DFT results

Compound & Symmetry & Case & observed & Method & Remark & Result \\
\hline
ε-Au$_{3}$In & - & (001)-plane biaxial strain: -1.5% & Au3In (Pmmn): a = 4.746, b = 5.864, c = 5.168 Å (X-ray diffraction, on the paper's own axes) & r2SCAN & - & lattice constant a 4.622 Å; cell parameter along the b axis 5.931 Å; cell parameter along the c axis 5.322 Å; crystallographic density D$_{x}$ 16.07 g/cc; average nearest-neighbor distance 2.887 Å; minimum first-shell distance around In 2.883 Å \\
ordered CdS$_{0.5}$Te$_{0.5}$ & P-4m2, No. 115 & - & - & r2SCAN & - & lattice constant a 4.413 Å; cell parameter along the c axis 6.177 Å; crystallographic density D$_{x}$ 5.309 g/cc; average nearest-neighbor distance 2.645 Å; minimum first-shell distance around Te 2.802 Å; longest Te bond length in the first coordination shell 2.802 Å \\
Au2HgSiTe4 & I-42m & - & - & r2SCAN & - & lattice constant a 6.354 Å; cell parameter along the c axis 12.27 Å; crystallographic density D$_{x}$ 7.597 g/cc; average nearest-neighbor distance 2.644 Å \\
Ti2IrAl2 & P-1 & - & - & r2SCAN & - & lattice constant a 2.983 Å; cell parameter along the b axis 4.976 Å; cell parameter along the c axis 5.615 Å; crystallographic density D$_{x}$ 7.434 g/cc; average nearest-neighbor distance 2.631 Å; mean bond length at the Ir site for 8-fold coordination 2.655 Å \\
ordered Sn$_{0.25}$Ge$_{0.75}$S$_{0.25}$Se$_{0.75}$ & R3m, No. 160 & - & - & PBEsol & - & lattice constant a 3.943 Å; cell parameter along the c axis 39.60 Å; crystallographic density D$_{x}$ 5.659 g/cc; average nearest-neighbor distance 2.709 Å \\
K$_{2}$PbSnAs$_{2}$ & P3m1, No. 156 & - & - & r2SCAN & - & lattice constant a 4.212 Å; cell parameter along the c axis 12.68 Å; crystallographic density D$_{x}$ 4.721 g/cc; average nearest-neighbor distance 2.944 Å \\
Sc$_{6}$InN$_{7}$ & I4/mmm, No. 139 & - & - & HSE06 & - & lattice constant a 3.188 Å; cell parameter along the c axis 31.66 Å; crystallographic density D$_{x}$ 4.982 g/cc; average nearest-neighbor distance 2.234 Å \\
HfPtSSe$_{3}$ & P3m1, No. 156 & - & - & HSE06+D3 & - & lattice constant a 3.681 Å; cell parameter along the c axis 11.72 Å; crystallographic density D$_{x}$ 7.756 g/cc; average nearest-neighbor distance 2.533 Å; minimum first-shell distance around S 2.534 Å; longest S bond length in the first coordination shell 2.534 Å \\
orthorhombic NiGe & Pnma, No. 62 & - & a = 5.381, b = 3.428, c = 5.811 Å (diffraction, on the paper's own axes) & r2SCAN & - & lattice constant a 5.320 Å; cell parameter along the b axis 3.440 Å; cell parameter along the c axis 5.809 Å; crystallographic density D$_{x}$ 8.204 g/cc; average nearest-neighbor distance 2.324 Å; shortest interatomic distance involving Ni 2.324 Å \\
HfZr2CN2 & Immm & - & - & r2SCAN & - & lattice constant a 3.257 Å; cell parameter along the b axis 4.601 Å; cell parameter along the c axis 9.800 Å; crystallographic density D$_{x}$ 9.067 g/cc; average nearest-neighbor distance 2.279 Å \\
ordered Ga$_{0.75}$Al$_{0.25}$P$_{0.25}$As$_{0.75}$ & R3m, No. 160 & - & - & HSE06 & - & lattice constant a 3.980 Å; cell parameter along the c axis 39.01 Å; crystallographic density D$_{x}$ 4.580 g/cc; average nearest-neighbor distance 2.422 Å; minimum first-shell distance around As 2.443 Å; longest As bond length in the first coordination shell 2.462 Å \\
In2SnTeO8 & Cmmm & at 4 GPa & - & HSE06 & - & lattice constant a 6.600 Å; cell parameter along the b axis 6.884 Å; cell parameter along the c axis 6.374 Å; crystallographic density D$_{x}$ 6.927 g/cc; average nearest-neighbor distance 1.955 Å; minimum first-shell distance around Sn 1.960 Å \\
ordered GaP$_{0.5}$As$_{0.5}$ & P3m1, No. 156 & (0001)-plane biaxial strain: -0.5% & - & r2SCAN & - & lattice constant a 3.897 Å; cell parameter along the c axis 6.473 Å; crystallographic density D$_{x}$ 4.787 g/cc; average nearest-neighbor distance 2.382 Å; minimum first-shell distance around P 2.368 Å; longest P bond length in the first coordination shell 2.378 Å \\
ordered W$_{0.75}$Mo$_{0.25}$ & P4/mmm, No. 123 & - & - & r2SCAN & - & lattice constant a 4.480 Å; cell parameter along the c axis 3.170 Å; crystallographic density D$_{x}$ 16.90 g/cc; average nearest-neighbor distance 2.744 Å \\
Ba2GaAl & R3m & +3% biaxial strain in the (0001) plane & - & r2SCAN & - & lattice constant a 4.631 Å; cell parameter along the c axis 27.70 Å; crystallographic density D$_{x}$ 3.596 g/cc; average nearest-neighbor distance 3.127 Å; minimum first-shell distance around Al 2.674 Å; longest Al bond length in the first coordination shell 2.674 Å \\
NbO & Pm-3m, No. 221 & ε_[111] = -1%, uniaxial & unstrained NbO (Pm-3m): a = 4.211 Å (298 K), density = 7.3 g/cm³ (X-ray) & r2SCAN & - & lattice constant a 4.213 Å; crystallographic density D$_{x}$ 7.258 g/cc; average nearest-neighbor distance 2.106 Å; minimum first-shell distance around O 2.106 Å; longest O bond length in the first coordination shell 2.106 Å; strain averaged over the two transverse directions 0.300 % \\
ordered WSe$_{0.5}$STe$_{0.5}$ & Cm, No. 8 & - & - & r²SCAN+rVV10 & - & lattice constant a 27.19 Å; cell parameter along the b axis 3.287 Å; cell parameter along the c axis 5.665 Å; crystallographic density D$_{x}$ 8.524 g/cc; average nearest-neighbor distance 2.478 Å; conventional unit-cell parameter β 100.7 deg \\
SnGe$_{2}$STe$_{2}$ & P3m1, No. 156 & at a pressure of 1 GPa & - & r2SCAN & - & lattice constant a 4.137 Å; cell parameter along the c axis 10.72 Å; crystallographic density D$_{x}$ 5.762 g/cc; average nearest-neighbor distance 2.774 Å; minimum first-shell distance around Ge 2.806 Å; longest Ge bond length in the first coordination shell 3.221 Å \\
SrPtCuZn & R3m, No. 160 & ε_[1-100] = +2.4%, uniaxial & - & r2SCAN & - & lattice constant a 4.407 Å; cell parameter along the c axis 15.72 Å; crystallographic density D$_{x}$ 7.895 g/cc; average nearest-neighbor distance 2.633 Å; minimum first-shell distance around Sr 2.945 Å; longest Sr bond length in the first coordination shell 3.758 Å \\
Ag$_{2}$CdSiSe$_{3}$Te & Cm, No. 8 & (100)-plane biaxial strain: +1.5% & - & HSE06 & - & lattice constant a 8.477 Å; cell parameter along the b axis 8.469 Å; cell parameter along the c axis 7.542 Å; crystallographic density D$_{x}$ 5.389 g/cc; average nearest-neighbor distance 2.470 Å; minimum first-shell distance around Ag 2.679 Å \\
NbTi$_{5}$C$_{6}$ & P-3m1, No. 164 & ε_[0001] = +3%, uniaxial & - & r2SCAN & - & lattice constant a 3.066 Å; cell parameter along the c axis 15.52 Å; crystallographic density D$_{x}$ 5.315 g/cc; average nearest-neighbor distance 2.185 Å; minimum first-shell distance around C 2.173 Å; longest C bond length in the first coordination shell 2.221 Å \\
HgCdSe2 & Pmc21 & - & - & r2SCAN & - & lattice constant a 4.360 Å; cell parameter along the b axis 7.532 Å; cell parameter along the c axis 7.118 Å; crystallographic density D$_{x}$ 6.691 g/cc; average nearest-neighbor distance 2.660 Å \\
PbCdSnS3 & P3m1 & - & - & PBEsol & - & lattice constant a 4.031 Å; cell parameter along the c axis 9.798 Å; crystallographic density D$_{x}$ 6.438 g/cc; average nearest-neighbor distance 2.809 Å \\
NbSe$_{2}$ & R-3m, No. 166 & - & NbSe2 (2H, P63/mmc): density = 6.3 g/cm³ & r²SCAN+D3(BJ) & - & lattice constant a 3.474 Å; crystallographic density D$_{x}$ 6.210 g/cc; average nearest-neighbor distance 2.599 Å; mean bond length at the Nb site for 6-fold coordination 2.599 Å \\
NbAu2 & P6/mmm & - & a = 4.61, c = 2.72 Å (diffraction) & r2SCAN & - & lattice constant a 4.661 Å; cell parameter along the c axis 2.747 Å; crystallographic density D$_{x}$ 15.64 g/cc; average nearest-neighbor distance 2.710 Å \\
LiRhF$_{6}$ & R-3, No. 148 & - & a = 5.02, c = 13.559 Å (diffraction) & r2SCAN & doubtful: two programs disagree under PBEsol & lattice constant a 4.947 Å \\
Y2BiO2 & I4/mmm & - & a = 3.873, c = 13.25 Å (ThCr2Si2 type, polycrystal, as-synthesized sample A, powder XRD Rietveld) & r2SCAN & - & lattice constant a 3.868 Å; cell parameter along the c axis 13.49 Å; crystallographic density D$_{x}$ 6.892 g/cc; average nearest-neighbor distance 2.491 Å; mean bond length at the Bi site for 20-fold coordination 3.751 Å \\
BSF & P2$_{1}$/m, No. 11 & - & - & HSE06+D3 & - & lattice constant a 5.154 Å; cell parameter along the b axis 3.055 Å; cell parameter along the c axis 6.060 Å; crystallographic density D$_{x}$ 2.172 g/cc; average nearest-neighbor distance 1.543 Å; conventional unit-cell parameter β 97.63 deg \\
ordered Hf$_{0.5}$Zr$_{0.25}$Ti$_{0.25}$O$_{2}$ & Cmm2, No. 35 & (001)-plane biaxial strain: -1.2% & - & r2SCAN & - & lattice constant a 6.673 Å; cell parameter along the b axis 6.695 Å; cell parameter along the c axis 6.387 Å; crystallographic density D$_{x}$ 7.264 g/cc; average nearest-neighbor distance 2.009 Å; minimum first-shell distance around Hf 2.041 Å \\
TiSiC$_{2}$ & P-4m2, No. 115 & ε_[001] = -1%, uniaxial & - & r2SCAN & - & lattice constant a 3.192 Å; cell parameter along the c axis 9.166 Å; crystallographic density D$_{x}$ 3.555 g/cc; average nearest-neighbor distance 1.943 Å; minimum first-shell distance around C 1.900 Å; longest C bond length in the first coordination shell 2.035 Å \\
FrYSe2 & R-3m & -1.6% uniaxial strain along [11-20] & - & HSE06 & - & lattice constant a 4.258 Å; cell parameter along the c axis 25.53 Å; crystallographic density D$_{x}$ 5.900 g/cc; average nearest-neighbor distance 3.078 Å; minimum first-shell distance around Fr 3.647 Å; longest Fr bond length in the first coordination shell 3.650 Å \\
Mg5ZnO6 & P-6m2 & +2% biaxial strain in the (11-20) plane & - & r2SCAN & - & lattice constant a 3.512 Å; cell parameter along the c axis 12.87 Å; crystallographic density D$_{x}$ 3.492 g/cc; average nearest-neighbor distance 2.006 Å; minimum first-shell distance around Mg 2.005 Å; longest Mg bond length in the first coordination shell 2.161 Å \\